Benchmark for DyZn3 (Pnma)

Volume. Calculations give 17.86 Å³/atom with r²SCAN. Experiment gives 18.53 Å³/atom (diffraction).